Calculated properties

Ta₂Mo₃ (No. 69)
functional: HSE06
remark: without LO-TO splitting
highest phonon wavenumber at q = 0 (without LO–TO splitting): 257 cm⁻¹

TaNiP (P-6m2)
functional: PBEsol+DMFT
calculated bandgap energy: 0.00 eV

Pb₃ZnS₄ (No. 123)
functional: r2SCAN
theoretical density: 6.840 g/cm³
⟨dNN⟩: 2.636 Å
a: 4.148 Å
c-axis lattice parameter: 11.50 Å
avg. NN distance at the Zn site (6 neighbors): 2.757 Å

SrRh₂B₂N (No. 139), pressure: 10 GPa
functional: r2SCAN
average DOS within approximately ±0.2 eV of the Fermi level: 0.218 states/eV per atom

Mg₂CdZn₃Se₆ (No. 156)
functional: PBEsol
remark: doubtful
average high-frequency dielectric constant: 6.410
zero-frequency electronic refractive index (directional average): 2.532

HgP₂ (No. 194)
functional: HSE06+D3(BJ)
E_form: 0.05 eV per atom

Ag₂Au₂SnPbO₄ (No. 5), -0.5% equibiaxial strain in (001)
functional: PBEsol
remark: doubtful
low-frequency dielectric constant: 16.2

TiRu₃ (No. 221)
functional: GAM
remark: without LO-TO splitting
highest phonon wavenumber at q = 0 (without LO–TO splitting): 260 cm⁻¹

MgSc₂O (No. 166)
functional: MS2
mean atomic volume: 17.3 Å3/atom

Li₂AcBS₄ (No. 121)
functional: PBEsol
average high-frequency dielectric constant: 5.951
zero-frequency electronic refractive index (directional average): 2.439
extraordinary minus ordinary refractive index: 0.051

ordered Cd₀.₇₅Zn₀.₂₅Te (No. 38), -1.5% uniaxial deformation along [100]
functional: r2SCAN
mean atomic volume: 33.3 Å3/atom

cubic BP, -1% uniaxial deformation along [110]
functional: r²SCAN+D3(BJ)-ATM
mean atomic volume: 11.5 Å3/atom
observed: unstrained BP (F-43m): volume 11.77 Å³/atom (diffraction)

Ag₁₀InSn (No. 12), -3% equibiaxial strain in (001)
functional: r2SCAN
remark: doubtful
average DOS within approximately ±0.4 eV of the Fermi level: 0.297 states/eV per atom
strain energy: 6.000 meV atom⁻¹

GePb₂SiC₃Sn (No. 1)
functional: HSE06
average electron effective mass: 0.13 m_e

Li₂HfZn₃ (No. 123)
functional: r2SCAN
remark: without LO-TO splitting
highest phonon wavenumber at q = 0 (without LO–TO splitting): 369 cm⁻¹

In₂Ga₄Te₃SSe₂ (No. 8)
functional: rev-vdW-DF2
average electron effective mass: 0.24 m_e

SnSb (No. 160), in the BiSb lattice
functional: PBEsol
remark: without LO-TO splitting
highest phonon wavenumber at q = 0 (without LO–TO splitting): 70 cm⁻¹

CdMg3TeSSe2 (Amm2)
functional: HISS+SOC
calculated bandgap energy: 2.27 eV

FeSbS (No. 31)
functional: r2SCAN
remark: doubtful
mean atomic volume: 17.1 Å3/atom
observed: FeSbS (P21/c): volume 16.59 Å³/atom (diffraction)

TiAu₄ (No. 87)
functional: LDA
average DOS within approximately ±0.4 eV of the Fermi level: 0.757 states/eV per atom

Ca₄NBiTe (No. 63)
functional: PBEsol
average electron effective mass: 0.27 m_e

Ca₃SiO (No. 74)
functional: r2SCAN
wavenumber of the lowest-lying optical phonon at the Brillouin zone centre (negative if imaginary): 10.69 cm⁻¹

CdHg₄Se₂STe₂ (No. 8)
functional: optB88-vdW
mean atomic volume: 31.9 Å3/atom

Sn₃PbSi₂ (No. 44)
functional: TPSS
average DOS within approximately ±0.2 eV of the Fermi level: 0.074 states/eV per atom